Task: estimate the PW91 result for a titanium substitutional on bismuth in Bi2LuO4Cl (space group P4/mmm) (with 25% titanium).
Answer: total spin magnetic moment of the cell 1 Bohr magnetons and highest spin moment of any atom 0.839 Bohr magnetons

Q: What does PET-OMAD-S (machine-learned potential) give for a sheet of Ti3SSe5?
A: The formation energy from the elements is -1.03 eV atom⁻¹.

Task: estimate the r2SCAN result for Lu2TaNbO8 (space group Immm).
Answer: mass per unit volume 8.095 g/cm^3, average nearest-neighbor distance 2.014 Å, a-axis length 6.403 Å, lattice parameter b 6.851 Å, cell parameter along the c axis 7.032 Å and average bond length from Ta to its 6 closest atoms 2.009 Å

Task: estimate the LDA result for a two-dimensional crystal of GeCrTe3 (space group R-3) (1 monolayer).
Answer: net magnetization 0.60 μ_B/atom

As measured, LiNbO3 (R3c) has a Poisson's ratio of 0.25, a longitudinal speed of sound of 6.57 km/s (acoustic velocity for backward Brillouin scattering), a transverse speed of sound of 3600 m/s, or 3.6 km/s (single crystal, quasi-shear wave, about 5 deg from Z axis in Y-Z plane) and a Debye temperature of 560 K (calorimetric, approximate; same value from elastic constants).
Task: estimate the PW91 result for ilmenite-type LiNbO3 (space group R-3).
Answer: C44 21.37 GPa, isotropic Poisson ratio (VRH) 0.293, vL (polycrystal) 5.624 km s⁻¹, isotropic aggregate VS 3.043 km s⁻¹ and ΘD (elastic) 448.4 K

Task: estimate the PBEsol result for Ga substituting for Ge in Sn2GeSTe2 (space group P3m1) (1 in 4) (remark: doubtful: it includes the strain energy of another functional's geometry).
Answer: ΔE_sub -0.14 eV

Experimentally, Ni3Fe (Pm-3m) has an ordered moment of 3 μB (for Fe, ordered alloy, approximate value, neutron scattering).
Q: What does PBE give for L12 Ni3Fe (space group Pm-3m)?
A: The N(E) within ~0.4 eV of EF is 0.838 states/eV per atom, the spin polarization near EF is -59.14 % and the highest spin moment of any atom is 2.874 Bohr magnetons.

In experiments on SiC (R3m), the volume is 10.34 Å³/atom (diffraction).
Q: What does MEAM (force field) give for SiC (carborundum) (space group R-3m)?
A: The mean atomic volume is 9.8 Å^3/atom.

Q: What does SevenNet-l3i5 (machine-learned potential) give for CuAg2IrCo8 (space group Pm)?
A: The mean atomic volume is 12.7 Å^3/atom.

Measurements on AlFeCo2 (alloy, Pm-3m) find a formation enthalpy of -90 kJ/mol (298 K, high-temperature direct synthesis calorimetry).
Q: What does PBEsol give for AlFeCo2 (space group P4/mmm) (remark: doubtful: it includes the strain energy of another functional's geometry)?
A: The formation energy from the elements is -0.31 eV atom⁻¹.

Q: What does MACE-MPA-0 (machine-learned potential) give for Na4O12IBr3 (space group R3)?
A: The mean atomic volume is 16.2 Å^3/atom.

Q: What does r2SCAN+rVV10 give for a two-dimensional crystal of Mo3WO12 (space group Amm2) (2-layer-thick film)?
A: The cleavage energy Ecl is 0.41 J m⁻².

Q: What does PBE give for the (11-20) surface of ZnSiN2 (zinc silicon nitride) (space group P3m1) (d_slab = 7.6 Å) (remark: doubtful: it includes the strain energy of another functional's geometry)?
A: The surface energy is 0.94 J m⁻².

Task: estimate the PBEsol result for the (010) surface of NbTaAsP (space group Imm2) (d_slab = 6.8 Å).
Answer: average nearest-neighbor distance 2.498 Å, film thickness (nucleus to nucleus) 5.577 Å and minimum distance between any two atoms 2.462 Å

Q: What does PBE give for a rhenium substitutional on molybdenum (site 1 of 2) in Mo3TaS8 (space group P-6m2) (sublattice concentration 1/9) (remark: doubtful: it includes the strain energy of another functional's geometry)?
A: The ΔE_sub is 1.74 eV.

Q: What does LDA give for AlGaInScO6 (space group R3) (remark: doubtful: it includes the strain energy of another functional's geometry)?
A: The formation energy from the elements is -2.79 eV atom⁻¹.

Task: estimate the r2SCAN+rVV10 result for BiLiCl2Br2 (space group Cmmm) (remark: without LO-TO splitting).
Answer: highest phonon wavenumber at q = 0 (without LO–TO splitting) 269 cm-1

Task: estimate the r2SCAN+D3(BJ) result for a two-dimensional crystal of rhombohedral antimony(III) iodide (1 monolayer).
Answer: cleavage energy Ecl 0.18 J m⁻²

Task: estimate the PBE result for the (111) surface of L12 TaCo3 (space group Pm-3m) (10.5 Å film).
Answer: surface energy 2.75 J m⁻²

Task: estimate the PBE+D3(BJ) result for SnGeSe2S2 (space group C2) (remark: doubtful: it includes the strain energy of another functional's geometry).
Answer: formation energy from the elements -0.33 eV atom⁻¹

Task: estimate the PBEsol result for the (100) surface of SnSiO4 (space group P-421m) (d_slab = 8.9 Å).
Answer: ionization potential (IP) 7.43 eV

Q: What does PBE give for a neutral S-on-Te antisite in a sheet of HfSTe (under +2% of biaxial strain in its plane, 36-atom cell, from the pure elements)?
A: The formation energy E_f is -1.08 eV.

Task: estimate the r2SCAN result for a neutral vacancy on the potassium sublattice in KCrO2 (potassium chromite) (space group C2/m) (supercell of 32 atoms) (remark: doubtful).
Answer: total spin magnetic moment of the cell 0.040 Bohr magnetons and highest spin moment of any atom 2.353 Bohr magnetons

Q: What does PBEsol give for Cu4LiNa3O4 (space group Imm2)?
A: The hole effective mass mh* harmonically averaged over directions is 3.033 mₑ and the maximum zone-centre vibrational frequency of the computational cell is 619.1 cm-1.